{"formula": "rhombohedral Co2 Cu1 Ga4 Ir1", "sg": "R-3m", "xc": "DFT-PBEsol", "volume per atom [Å3/atom]": 12}
{"formula": "Sr2HfS4", "sg": "Pbam", "xc": "DFT (r2SCAN)", "electron effective mass [m_0]": 0.59}
{"formula": "orthorhombic Cs1 Ga1 Hg2 Te4", "sg": "I222", "xc": "PET-OMat-S (machine-learned potential)", "Voigt–Reuss–Hill shear modulus [GPa]": 5.04, "E_VRH [GPa]": 12.76, "VRH Poisson's ratio": 0.266, "isotropic aggregate VP [km/s]": 1.701, "aggregate shear-wave velocity VS [km/s]": 0.960, "ΘD (elastic) [K]": 91.25}
{"formula": "hexagonal Al2 Ge4 Mn6 Sc1", "sg": "P-6m2", "case": "ferromagnetic (0001) sheets with alternating magnetization", "xc": "DFT (r2SCAN)", "computed band gap Eg [eV]": 0.0}
{"formula": "tetragonal Ru5 Si4 W1", "sg": "P4/mmm", "xc": "SevenNet-0 (machine-learned potential)", "volume per atom [Å3/atom]": 13}
{"formula": "orthorhombic Al1 As1 B3 P3", "sg": "Pmm2", "xc": "DFT-PBEsol", "electronic density of states near the Fermi level (within about 0.2 eV) [states/eV per atom]": 0.103, "Voigt–Reuss–Hill shear modulus [GPa]": 82.81, "E_VRH [GPa]": 205.2, "VRH Poisson's ratio": 0.239, "empirical Vickers hardness estimate [GPa]": 12.51, "isotropic aggregate VP [km/s]": 8.454}
{"formula": "BaLa4Y4", "sg": "I4/mmm", "xc": "PET-OMat-S (machine-learned potential)", "Voigt–Reuss–Hill shear modulus [GPa]": 11.76, "E_VRH [GPa]": 30.44, "elastic constant C11 [GPa]": 44.49, "elastic constant C12 [GPa]": 6.91, "elastic constant C13 [GPa]": 21.49, "elastic constant C33 [GPa]": 33.20}
{"formula": "tetragonal Nb4 W5", "sg": "I4/mmm", "case": "+3.6% [110] uniaxial strain", "xc": "DFT-PBEsol", "electronic density of states near the Fermi level (within about 0.2 eV) [states/eV per atom]": 0.563, "strain energy [meV/atom]": 14.44, "uniaxial tensile stress (negative in compression) [GPa]": 7.879}
{"formula": "rhombohedral In1 Pd3 Sc4", "sg": "R-3m", "xc": "hybrid DFT (HSE06)", "B0 [GPa]": 104}
{"formula": "trigonal Ag1 Ni2 Sn2", "sg": "P3m1", "xc": "PET-OMat-S (machine-learned potential)", "B0 [GPa]": 107}
{"formula": "cubic Pb1 S3 Ti1", "sg": "Pm-3m", "xc": "DFT-PBEsol", "reflectivity R(λ = 589 nm) [%]": 51.96, "optical constant n at 589 nm": 2.974, "k at 589 nm": 2.995, "optical constant n at 193 nm": 0.888, "k at 193 nm": 1.688}
{"formula": "monoclinic Bi1 Nb1 O4", "sg": "P2/c", "xc": "hybrid DFT (HSE06)", "computed band gap Eg [eV]": 3.3, "measured": "Bi1 Nb1 O4 (phase not stated): band gap = 3.5 eV"}
{"formula": "hexagonal ordered MgCuP0.5As0.5", "sg": "P-6m2", "xc": "PET-MAD-S 1.6 (machine-learned potential)", "remark": "without LO-TO splitting", "highest Γ-point phonon frequency [1/cm]": 294}
{"formula": "TaWIrPt5", "sg": "Amm2", "case": "on the lattice of TaWIrCo5", "xc": "DFT-PBEsol", "electronic density of states near the Fermi level (within about 0.2 eV) [states/eV per atom]": 0.600, "Voigt–Reuss–Hill shear modulus [GPa]": 255.9, "E_VRH [GPa]": 698.3, "VRH Poisson's ratio": 0.365, "isotropic aggregate VP [km/s]": 6.717, "aggregate shear-wave velocity VS [km/s]": 3.100}
{"formula": "tetragonal Al2 As3 In4 Sb3", "sg": "P-4m2", "case": "biaxial ε∥ = -2.4%, (001) plane", "xc": "TASK", "computed band gap Eg [eV]": 0.7}
{"formula": "PbMn2Cl6", "sg": "P-31m", "xc": "DFT (r2SCAN)", "computed band gap Eg [eV]": 3.0}
{"formula": "monoclinic C22 F14", "sg": "C2/m", "xc": "ωB97X", "computed band gap Eg [eV]": 7.2, "measured": "C22 F14 (P21/c): optical gap = 1.78 eV (film, spectroscopic ellipsometry)"}
{"formula": "hexagonal Cs1 Sc1 Te2", "sg": "P63/mmc", "xc": "SevenNet-0 (machine-learned potential)", "enthalpy of formation [eV atom⁻¹]": -1.3}
{"formula": "tetragonal ordered Sr0.75Ca0.25ZrO3", "sg": "P-42m", "xc": "WC", "remark": "doubtful: it includes the strain energy of another functional's geometry", "enthalpy of formation [eV atom⁻¹]": -3.4}
{"formula": "monoclinic Pt1 S4 Zr1", "sg": "P2/m", "case": "-1% [001] uniaxial strain", "xc": "GW (G₀W₀@HSE06)", "computed band gap Eg [eV]": 1.8}
{"formula": "B11 TiAu", "case": "biaxial ε∥ = -2%, (001) plane", "xc": "DFT-PBEsol", "volume per atom [Å3/atom]": 16, "measured": "unstrained TiAu (Pm-3m): volume = 17.23 Å³/atom (diffraction)"}
{"formula": "tetragonal Al1 Au1 Se2", "sg": "I-42d", "xc": "DFT (LDA)", "enthalpy of formation [eV atom⁻¹]": -0.4}
{"formula": "orthorhombic La3 Nb1 O7", "sg": "Cmcm", "xc": "DFT-PBEsol", "volume per atom [Å3/atom]": 15, "measured": "volume = 15.01 Å³/atom (diffraction)"}
{"formula": "monoclinic Br3 C1 F3 Ge1", "sg": "C2/m", "xc": "r2SCAN+D3(BJ)-ATM", "computed direct band gap [eV]": 3.863}
{"formula": "hexagonal Co5 Sc1", "sg": "P6/mmm", "xc": "vdW-DF-C09", "electronic density of states near the Fermi level (within about 0.2 eV) [states/eV per atom]": 1.609, "spin polarization around the Fermi energy [%]": -64.43, "maximum site-projected spin moment [μ_B]": 1.355}
{"formula": "Ga2AsBi", "sg": "I-42d", "xc": "PET-OMAD-S (machine-learned potential)", "remark": "without LO-TO splitting", "highest Γ-point phonon frequency [1/cm]": 239}
{"formula": "monoclinic Mg1 Se2", "sg": "C2/c", "xc": "DFT-PBEsol", "⟨dNN⟩ (Mg site, 8-fold coordination) [Å]": 3.036}
{"formula": "monoclinic Ca1 Cd1 Nb4 O12", "sg": "C2/m", "case": "-1% [010] uniaxial strain", "xc": "DFT (r2SCAN)", "computed band gap Eg [eV]": 3.7}
{"formula": "rhombohedral K3 Se1 Ta1 Te3", "sg": "R3m", "xc": "hybrid DFT (HSE06)", "volume per atom [Å3/atom]": 39}
{"formula": "trigonal Pt2 S4 Se2 Sn1", "sg": "P3m1", "case": "biaxial ε∥ = -0.75%, (0001) plane", "xc": "HSE06+D3", "volume per atom [Å3/atom]": 21}
{"formula": "In2Al4P5Sb", "sg": "P3m1", "case": "+1.5% biaxial strain in the (10-10) plane, other dimensions held", "xc": "hybrid DFT (HSE06)", "computed band gap Eg [eV]": 0.9}
{"formula": "rutile NiF2", "sg": "P42/mnm", "xc": "DFT-PBEsol", "computed band gap Eg [eV]": 1.1, "measured": "band gap = 9.0 eV"}